DFT results

CaV2O6 (C2/m); r2SCANh; lattice parameter a 10.121 Å; unit-cell edge length b 3.631 Å; cell parameter along the c axis 7.109 Å; interaxial angle β 103.41 degrees; vs experiment: a = 10.049, b = 3.671, c = 7.033 Å (powder XRD, on the paper's own axes)
type-I clathrate Au3Ba4Ge20; PBEsol; lattice parameter a 10.779 Å; vs experiment: a = 10.799 Å (diffraction)